Simulation summary

DFT (LDA) run on Mg2AsCl [R3m], (11-20) surface, 10.9 Å film finished: E_vac − E_VBM = 4.73 eV
DFT (LDA) run on Si3H, sheet, with Br for the outermost H finished: E_vac − E_VBM = 5.49 eV
DFT (LDA) run on cubic InN, (110) surface plane, 3.5 Å thin film finished: E_vac − E_VBM = 5.79 eV
hybrid DFT (HSE06) run on Bi2Te2Se, neutral Bi-on-Te antisite defect in a sheet, biaxial strain ε∥ = -1%, cell size 35 atoms (remark: doubtful) finished: E_vac − E_VBM = 5.63 eV
DFT-PBEsol run on cubic AlN [F-43m, #216], (110) surface plane, 18.6 Å thin film finished: E_vac − E_VBM = 5.72 eV; vs experiment: AlN (P63mc): ionisation energy = 9.5 eV (air-exposed epitaxial film, unchanged after sputter and anneal, synchrotron ARUPS)
DFT-PBEsol run on β-Sn3N4 [P63/m, #176], (0001) surface plane, 6.9 Å thin film finished: E_vac − E_VBM = 5.28 eV; vs experiment: Sn3N4 (Fd-3m): ionisation energy = 5.9 eV (film)
DFT (r2SCAN) run on beta-GaS [P63/mmc], sheet, 2 layers finished: E_vac − E_VBM = 6.23 eV; vs experiment: GaS (P63/mmc): ionisation energy = 6.5 eV
hybrid DFT (HSE06) run on InAlPAs [R3m, #160], (11-20) surface plane, 10.3 Å thin film finished: E_vac − E_VBM = 5.56 eV
LAK run on Pb3Bi2Sb4Te12, sheet finished: E_vac − E_VBM = 5.20 eV
revPBE run on zinc-blende InSb, (110) surface plane, 9.4 Å thin film finished: E_vac − E_VBM = 4.48 eV; vs experiment: ionisation energy = 4.77 eV (single crystal, (110) face, 300 K, p-type, 5e14 cm-3, photoelectric emission)
revPBE+D3 run on β-InSe [P63/mmc, #194], ultrathin sheet, layer count 3 finished: E_vac − E_VBM = 5.45 eV
DFT (LDA) run on InGa2As3 [Imm2], (010) surface, 18.3 Å film finished: E_vac − E_VBM = 5.04 eV
DFT-PBEsol run on InGaNAs [P3m1, #156], (11-20) surface plane, 3.8 Å thin film finished: E_vac − E_VBM = 5.36 eV
DFT-PBEsol run on TlSbPBr [R3m, #160], (11-20) surface plane, 7.9 Å thin film finished: E_vac − E_VBM = 4.28 eV
HSE06@PBE run on RhTaO4 [I41md, #109], (110) surface plane, 4.7 Å thin film finished: E_vac − E_VBM = 8.28 eV
PBE+D3(BJ) run on In3TeSeS [Cm, #8], ultrathin sheet, layer count 2 finished: E_vac − E_VBM = 5.44 eV
DFT-PBEsol run on Hg2AsI [R3m, #160], (11-20) surface plane, 6.8 Å thin film finished: E_vac − E_VBM = 5.53 eV
DFT (r2SCAN) run on ilmenite MgTiO3, (0001) surface plane, 4.7 Å thin film finished: E_vac − E_VBM = 4.25 eV
PBE+D3(BJ) run on La2O3 [P-3m1, #164], (0001) surface plane, 5.9 Å thin film finished: E_vac − E_VBM = 5.51 eV
DFT-PBE run on ordered NbAs0.5P0.5 [Imm2, #44], (010) surface plane, 3.4 Å thin film finished: E_vac − E_VBM = 4.80 eV
DFT-PBEsol run on SrSnMoO6 [P312, #149], (11-20) surface plane, 8.0 Å thin film finished: E_vac − E_VBM = 7.11 eV
DFT-PBE run on AlAs, (110) film, about 12 Å thick, with P for the outermost As finished: E_vac − E_VBM = 5.38 eV
DFT-PBEsol run on GeBi2S2Te2, ultrathin sheet (remark: doubtful) finished: E_vac − E_VBM = 5.25 eV
DFT-PBEsol run on chalcopyrite AgGaS2 [I-42d], (110) surface, 10.0 Å film finished: E_vac − E_VBM = 5.97 eV
r2SCAN+rVV10 run on ordered Si0.5Sn0.5 [Ama2, #40], (100) surface plane, 6.3 Å layer with hydrogen surface passivation finished: E_vac − E_VBM = 4.93 eV
HSE06@PBE run on WMoSe2STe, ultrathin sheet (remark: doubtful) finished: E_vac − E_VBM = 5.72 eV
DFT-PBEsol run on YNbO4 [P2/c, #13], (001) surface plane, 7.9 Å thin film finished: E_vac − E_VBM = 7.21 eV
HSE06@PBE run on ordered LiCl0.75Br0.25 [C2/m, #12], (010) surface plane, 9.1 Å thin film finished: E_vac − E_VBM = 7.31 eV
DFT-PBE run on SnGe2SeTe2 [P3m1, #156], (11-20) surface plane, 4.2 Å thin film finished: E_vac − E_VBM = 4.77 eV
DFT-PBEsol run on sylvite (KCl), (001) surface plane, 12.5 Å thin film finished: E_vac − E_VBM = 6.24 eV; vs experiment: KCl (Fm-3m): ionisation energy = 8.6 eV (slow-electron absorption)
DFT-PBE run on ordered ZnS0.5Se0.5 [R3m, #160], (11-20) surface plane, 3.9 Å thin film finished: E_vac − E_VBM = 5.95 eV
DFT-PBEsol run on InGaSeTe, ultrathin sheet (remark: doubtful) finished: E_vac − E_VBM = 4.89 eV